crystal  symmetry  case  method  remark  result  lab value
C12H4I4Te2S4  #2  -  optB88-vdW  -  calculated direct gap Eg,dir 0.576 eV  -
SnAt2  #186  -  hybrid DFT (HSE06)  -  calculated direct gap Eg,dir 1.561 eV  -
Ba4Sr3MgGe4  #6  -  hybrid DFT (HSE06)  -  calculated direct gap Eg,dir 0.502 eV  -
Mg2SnTe4  #121  -  evGW0@r²SCAN  -  calculated direct gap Eg,dir 2.694 eV  -
InAlPAs  Pmm2  +1.5% uniaxial strain along [001]  HSE06@PBE  -  calculated direct gap Eg,dir 1.754 eV  -
Nb2MoO8  #35  -  hybrid DFT (HSE06)  -  calculated direct gap Eg,dir 2.929 eV; hole effective mass (harmonic mean over directions) 2.135 m_0; median of the energy distribution of optical transitions 6.653 eV  -
K7Li5Sb4O16  #3  -  r²SCANh  -  calculated direct gap Eg,dir 3.926 eV  -
YF3 (yttrium(III) fluoride)  #194  -  hybrid DFT (HSE06)  -  calculated direct gap Eg,dir 9.970 eV  -
ilmenite zinc tin trioxide  -  -  M05-2X  -  calculated direct gap Eg,dir 7.160 eV  optical gap 3.7 eV (at an unstated temperature, by optical absorption)
LiLuNiPb  #216  +0.5% (001) biaxial strain  hybrid DFT (HSE06)  doubtful: the k-points may have missed a band edge, or a crossing of bands  calculated direct gap Eg,dir 1.001 eV  -
Cd7Se3Te4  #160  lattice fixed to that of Cd7S3Te4  DFT (PBEsol)  -  calculated direct gap Eg,dir 0.169 eV  -
SrCaO2  #166  +1% (0001) biaxial strain  hybrid DFT (HSE06)  -  calculated direct gap Eg,dir 5.193 eV; hole effective mass (harmonic mean over directions) 0.925 m_0; strain energy 1.981 meV atom⁻¹; ⟨σ∥⟩ (tension positive) 2.040 GPa  -
In2F3  C2/m  +1.5% biaxial strain in the (001) plane  DFT (r2SCAN)  -  calculated direct gap Eg,dir 2.284 eV  -
Li2HgSiSe4  #31  -  hybrid DFT (HSE06)  -  calculated direct gap Eg,dir 2.426 eV; median of the energy distribution of optical transitions 6.398 eV  -
rocksalt aluminium nitride  -  uniaxial strain ε = -0.75% along [001]  r²SCANh  -  calculated direct gap Eg,dir 7.441 eV  AlN (F-43m): smallest direct gap 5.93 eV (film, spectroscopic ellipsometry)
antiperovskite Ca3SnO  -  (110) biaxial strain, ε∥ = +1.5%, ε⊥ = 0  PBE0  -  calculated direct gap Eg,dir 1.098 eV  -